When rock salt PbSe is calculated with r2SCANh, the maximum Gamma-point phonon wavenumber with the LO-TO correction is 150 1/cm and the longitudinal optical phonon frequency at the Γ point is 150 1/cm. Measurements on it find a zone-centre LO phonon of 133 cm⁻¹ (NaCl type, 300 K). When L12 Mn3Ir in Pm-3m is calculated with r2SCAN+rVV10, the formation energy from the elements is -0.36 eV per atom. We ran HSEsol on Bi2Mo3O12 in #14 and found that its a-axis length is 7.646 Å, its cell parameter along the b axis is 11.313 Å, its length of lattice vector c is 11.928 Å and its angle between the a and c axes is 114.96 deg. We ran r2SCAN+D3 on Ce3Ga3Ge2O10S3 in #190 and found that its cell volume per atom is 15.5 A^3/atom. When LaTi2Al20 in Fd-3m is calculated with revTPSS, the cell volume per atom is 17.1 A^3/atom. Measurements on LaTi2Al20 (Fd-3m) find a volume of 17.52 Å³/atom (298 K, diffraction). We ran RPBE on Ni3P in #82 and found that its bulk modulus is 186 GPa. Measurements on Ni3P (I-4) find a bulk modulus of 195 GPa (schreibersite, 298 K, isothermal, third-order Birch-Murnaghan fit, powder and single-crystal data, synchrotron XRD compression). When siderite (FeCO3) in #167 is calculated with HSE06+D3 (remark: D3 may have made this false), the local spin moment on Fe is 3.49 Bohr magnetons. Experiment gives it an ordered moment of 5 μB (calcite type, for Fe, neutron diffraction). We ran PBE on BaZnOS in #63 and found that its a-axis length is 3.973 Å and its length of lattice vector c is 6.163 Å. In experiments on it, a = 3.962, b = 12.854, c = 6.117 Å (240 K, diffraction, on the paper's own axes). We ran HSEsol on alpha-BiB3O6 and found that its a-axis length is 6.981 Å, its cell parameter along the b axis is 5.157 Å, its length of lattice vector c is 6.513 Å and its angle between the a and c axes is 105.25 deg. Experimentally, it has a = 7.116, b = 4.993, c = 6.508 Å (monoclinic, crystal structure from earlier work, on the paper's own axes). When kesterite-type Cu2ZnSnS4 (based on the r2SCAN crystal structure) is calculated with DD-r2SCANH with spin-orbit coupling, the calculated smallest direct band-gap energy E_g,dir is 1.18 eV. We ran HSE06, corrected for spin-orbit coupling on TaCl5 in C2/m and found that its formation energy from the elements is -1.47 eV per atom. Experimentally, it has a formation enthalpy of -859 kJ/mol (monoclinic, 298 K). We ran HSE06 on FeB-type LaSi in #62 and found that its a-axis length is 8.460 Å, its cell parameter along the b axis is 4.001 Å and its length of lattice vector c is 6.058 Å. As measured, LaSi (Pnma) has a = 8.392, b = 3.999, c = 6.062 Å (X-ray diffraction, on the paper's own axes).